[PBEsol] BiTeI [P3m1]: static dielectric constant = 26.6
[r2SCAN] sanbornite (BaSi2O5): static dielectric constant = 7.7 [experiment: static permittivity 6.7 (polycrystal, 92% dense, Hakki-Coleman resonator)]
[r2SCAN0] rhombohedral KIO3: static dielectric constant = 9.4 [experiment: KIO3 (P1): static permittivity 16.85 (298 K, at 2 MHz)]
[r2SCANh] rock-salt RbBr [Fm-3m]: static dielectric constant = 4.8 [experiment: static permittivity 4.87 (NaCl structure, 300 K, 500 Hz to 20 MHz)]
[HSE06] inverse perovskite BaLiF3: static dielectric constant = 16.2 [experiment: static permittivity 11.71 (cubic)]
[PBEsol+U] Cr2O3 [R-3c] (remark: on the crystal relaxed again in that, with a U of 2.8 eV on Cr): static dielectric constant = 11.2 [experiment: static permittivity 13.3]
[r2SCAN+rVV10] Li2B4O7 [I41cd]: static dielectric constant = 7.2 [experiment: static permittivity 8.2 (single crystal, surface-wave substrate)]
[r2SCAN+rVV10] sphalerite-type CdTe: static dielectric constant = 10.4 [experiment: static permittivity 10.2 (zincblende, 300 K)]
[r2SCAN] chalcopyrite ZnSiP2: static dielectric constant = 11.2 [experiment: static permittivity 11.2]
[r2SCAN] anglesite (PbSO4): static dielectric constant = 43.2 [experiment: static permittivity 14.3 (293 K, at 10 kHz)]
[HSEsol] zincospiroffite (Zn2Te3O8): static dielectric constant = 15.8 [experiment: static permittivity 16.2 (ceramic, at 4.9 GHz)]
[HSE06+D3] chalcocyanite (CuSO4): static dielectric constant = 7.2 [experiment: static permittivity 10.3 (293 K, anhydrous)]
[LDA] Sr(NO3)2 [Pa-3]: static dielectric constant = 5.6 [experiment: static permittivity 5.3 (cubic, single crystal)]
[r2SCAN+D4] KI [Fm-3m]: static dielectric constant = 4.9 [experiment: static permittivity 5.1 (table mostly at 300 K)]
[revPBE+D3] orthorhombic ScPrO3: static dielectric constant = 25.6 [experiment: ScPrO3 (Pnma): static permittivity 29 (film, along b, microwave microscopy)]
[HSE06+D3] Mo3Bi2O12 [P21/c] (remark: D3 may have made this false): static dielectric constant = 23.7 [experiment: static permittivity 19 (ceramic, at microwave frequency)]
[B3LYP] SrGeO3 [Pm-3m]: static dielectric constant = 25.3 [experiment: static permittivity 100 (perovskite, approximate, powder compact, capacitance at 100 kHz, decompressed high-pressure phase, far-IR reflectivity and capacitance)]
[revPBE+D3] 3C-SiC [F-43m]: static dielectric constant = 10.2 [experiment: static permittivity 10 (3C)]
[HSEsol] zinc-blende ZnSe: static dielectric constant = 9.0 [experiment: static permittivity 9.1 (unclamped)]
[r2SCAN+rVV10, with HSE06's ε∞] green phase CuY2BaO5: static dielectric constant = 16.7 [experiment: static permittivity 9.4 (ceramic, at 12 GHz)]
[PBEsol] NbGdBa2O6 double perovskite [I4/m]: static dielectric constant = 50.8 [experiment: static permittivity 40 (Hakki-Coleman resonator)]
[r2SCANh] TlCl [Pm-3m]: static dielectric constant = 62.7 [experiment: static permittivity 32]
[r2SCAN+D3] rock-salt CsF: static dielectric constant = 8.0 [experiment: static permittivity 8.08 (NaCl structure, 300 K)]
[r2SCAN+D3] sapphire (Al2O3): static dielectric constant = 9.8 [experiment: static permittivity 9.5 (α)]